Computed values

[r²SCAN] Ca2MgAsSb in Cmc21: ε(0) = 15
[PET-OMat-S (machine-learned potential)] CdHgZn2S4 in Amm2: K0 = 59 GPa
[PBEsol] ordered InSb₀.₂₅P₀.₇₅ in Pm3̄m, #221, on the lattice of In4SbAs3 (remark: without LO-TO splitting): maximum zone-center phonon frequency (no LO-TO splitting) = 181 cm⁻¹
[RPA@r²SCAN] RbNaS in F-43m (remark: doubtful: it includes the strain energy of another functional's geometry): E_f = -1.2 eV per atom
[r²SCAN] Sc₆Y₂O in Fm3̄m, #225: cell volume per atom = 24 Å³/atom
[HISS] CuRh3 in I4/mmm: calculated electronic band gap = 0.0 eV
[PBEsol] TlAl₂Mn₃Ti₆ in Cmmm, #65, on the lattice of Ti6Mn3TlIn2 (remark: without LO-TO splitting): maximum zone-center phonon frequency (no LO-TO splitting) = 287 cm⁻¹
[HSE06] RuAl3 in C2/c: cell volume per atom = 15 Å³/atom
[r²SCAN] TiZrHfTe₆ in P3m1, #156: average DOS within approximately ±0.2 eV of the Fermi level = 0.311 states/eV per atom
[PBEsol] Ga₃AlPAs₂Sb in P1, #1 (remark: doubtful): electron band mass = 0.07 m_0
[HSE12s] AuCoCaGe₂ in F222, #22: average DOS within approximately ±0.4 eV of the Fermi level = 0.276 states/eV per atom, spin polarisation in the vicinity of the Fermi level = -2.02 %, largest single-site spin moment (m_max) = 2.058 μB
[HSE06+BSE] Al4GeHfO10 in Amm2, at 5 GPa: n(589 nm) with excitonic effects = 1.886
[HSE06+BSE] ordered RbCl₀.₂₅Br₀.₇₅ in Pm3̄m, #221, -2.4% uniaxial strain along [110]: n(589 nm) with excitonic effects = 1.762
[LDA+SOC] Zn3BiClI2 in Pm: cell volume per atom = 31 Å³/atom
[PBEsol] Ag₅Ba₂SbSe₅S in Cm, #8 (remark: doubtful): direction-averaged optical dielectric constant = 11.47, n∞ (orientational average) = 3.386
[PBEsol] RuLu₂LiO₆ in P2₁/c, #14, -2.4% uniaxial strain along [010], other dimensions held: frequency of the lowest Γ-point optical mode (negative values denote imaginary frequencies) = 57.23 cm⁻¹
[HSE06] HgPbMg₂Te₄ in P3m1, #156: calculated lowest direct band-gap energy E_dir = 1.548 eV
[r²SCAN] Ga₄CaBaO₈ in Imm2, #44, at 20 GPa: cell volume per atom = 12 Å³/atom; vs expt.: Ga4CaBaO8 (Imm2) at ambient pressure: volume = 14.01 Å³/atom (293 K, diffraction)
[PBEsol] alpha-GaAgO₂ in R3̄m, #166: lattice thermal conductivity at 300 K, averaged over x, y and z = 23.26 W/(m·K), in-plane (⊥ c) lattice thermal conductivity at 300 K = 19.55 W/(m·K), lattice thermal conductivity κL along c at 300 K = 30.66 W/(m·K), average κL at 300 K (isotopically pure) = 23.58 W/(m·K)
[r²SCAN] CaF2-type CoSi₂, -2% uniaxial strain along [111]: cell volume per atom = 12 Å³/atom; vs expt.: unstrained CoSi2 (Fm-3m): volume = 12.87 Å³/atom (diffraction)
[PBEsol] NiCoIr₂ in C2/m, #12, -0.75% uniaxial strain along [100]: cell volume per atom = 12 Å³/atom
[HSE06] Cd₂Zn₂STe₃ in C2, #5: isotropic aggregate VP = 3.710 km/s, polycrystalline shear wave velocity = 1.928 km/s, Debye temperature from elastic wave velocities = 208.2 K
[SevenNet-0+D3(BJ) (machine-learned potential)] MgBe₃S₃Se in P3m1, #156: c44 = 23.73 GPa, Poisson's ratio (Voigt–Reuss–Hill average) = 0.311, isotropic aggregate VP = 6.410 km/s, polycrystalline shear wave velocity = 3.357 km/s, Debye temperature from elastic wave velocities = 439.5 K
[optB86b-vdW] Hg₂Be₂STe₃ in Pmm2, #25: E_f = -0.2 eV per atom
[r²SCAN] Cd₃BeTe₃S in Cm, #8: E_f = -0.6 eV per atom
[r²SCAN+D3(BJ)-ATM] ZrRb₂Cl₆ in R3̄, #148, +3.6% biaxial strain in the (11-20) plane, other dimensions held (remark: doubtful: a control may not isolate what it is meant to, or may not be quite as described): strain energy Es = 7.674 meV atom⁻¹, ⟨σ∥⟩ (tension positive) = 1.041 GPa
[WC] InGa2B2Bi5 in R3m (remark: doubtful: it includes the strain energy of another functional's geometry): E_f = 0.5 eV per atom
[PBEsol] YB2 in Cmcm: cell volume per atom = 14 Å³/atom; vs expt.: YB2 (P6/mmm): volume = 11.98 Å³/atom (diffraction)
[HSE06] BaB₂C₂ in I4/mcm, #140: calculated lowest direct band-gap energy E_dir = 0.895 eV
[SG4] AlScGe in I4/mmm, #139: average DOS within approximately ±0.2 eV of the Fermi level = 0.406 states/eV per atom
[PBEsol] In2Au3As5 in R3m, on the lattice of In2Au3Sb5: average nearest-neighbor distance = 2.648 Å, average As-site bond length (4 nearest neighbors) = 2.715 Å
[PET-OMat-S (machine-learned potential)] In₂TiZrSc₂ in P3̄m1, #164: frequency of the highest optical mode at Γ in the computed cell = 224.6 cm⁻¹, E_mix (ref. ScZrIn and ScTiIn, both P63/mmc) = -10.59 meV atom⁻¹